Formula & Symmetry & Case & Method & Remark & Theoretical band gap [eV] & expt. \\
\hline
O6Pb2RuZr & R3m, rhombohedral & under an applied pressure of 8 GPa & DFT (PBEsol) & - & 0.0 & - \\
HfO8Ti2Zr & Amm2, orthorhombic & - & DFT-LDA & - & 2.3 & - \\
CuK5Se3 & P-62m, hexagonal & - & DFT (PBEsol) & - & 0.6 & - \\
mullite-type Al4Bi2O9 & - & uniaxial strain ε = +2% along [010] & r2SCAN0+D4 & - & 5.1 & - \\
matlockite-type ClFSr & P4/nmm, tetragonal & uniaxial strain ε = +3% along [100] & DFT-LDA & - & 5.6 & - \\
BiS3Sb & - & free-standing 2D crystal, isotropic in-plane strain of +3% & SCAN & - & 0.8 & - \\
Li3PS4 & I-42m & at 5 GPa & GW (G0W0@PBE) & - & 4.2 & - \\
tellurium-I & - & -0.75% (10-10) biaxial strain & HSE06+D3(BJ) & - & 0.7 & unstrained Te (P3121): band gap = 0.34 eV (crystalline Te) \\
HfTe3 (hafnium tritelluride) & - & free-standing 2D crystal & hybrid DFT (HSE06) & - & 0.0 & - \\
NaCl (sodium chloride) & - & - & DFT (PBEsol) & - & 5.0 & optical gap = 7.9 eV (lowest absorption peak) \\
cubic Laves phase Al2La & Fd-3m, cubic & - & DFT (r2SCAN) & - & 0.0 & band gap = 0 eV (a metal, no gap) \\
As3Ga2In & P3m1, trigonal & under an applied pressure of 1.5 GPa & LAK & - & 0.9 & - \\
AsPSnZn & Pmm2, orthorhombic & - & PBE+D3(BJ) & doubtful: the gap is so narrow that the bands may be crossed or inverted & 0.0 & - \\
SnGe3Se2Te2 & C2/m & - & DFT (PBEsol) & - & 0.0 & - \\
TiS2 (titanium disulfide) & - & free-standing 2D crystal & hybrid DFT (HSE06) & - & 0.5 & - \\
AlFe2Mn & I4/mmm, tetragonal & -1% (100) biaxial strain & WC & doubtful & 0.0 & - \\
Ag3Cu3Sn2 & P4mm, tetragonal & under an applied pressure of 10 GPa & LAK & - & 0.0 & - \\
NbSiC2 & Ima2 & - & DFT (PBEsol) & - & 0.0 & - \\
ZrTiO4 & I-4m2 & - & GW (G0W0@PBE) & - & 3.7 & ZrTiO4 (alloy, Pbcn): band gap = 3.65 eV (diffuse reflectance at room temperature) \\
ReTe2 (rhenium ditelluride) & Pnma, orthorhombic & - & r2SCAN+D3(BJ) & - & 0.0 & - \\
zinc-blende aluminum phosphide & - & - & hybrid DFT (HSE06) & - & 2.3 & band gap = 2.45 eV (zincblende, 298 K, indirect) \\
LiNO3 (lithium nitrate) & R-3c, rhombohedral & uniaxial strain ε = +2.25% along [11-20] & DFT-LDA & - & 3.0 & - \\
BInP2 & P-6m2, hexagonal & - & rev-vdW-DF2 & - & 0.0 & - \\
TiSiO4 (titanium orthosilicate) & F-43m, cubic & - & hybrid DFT (HSE06) & - & 5.7 & - \\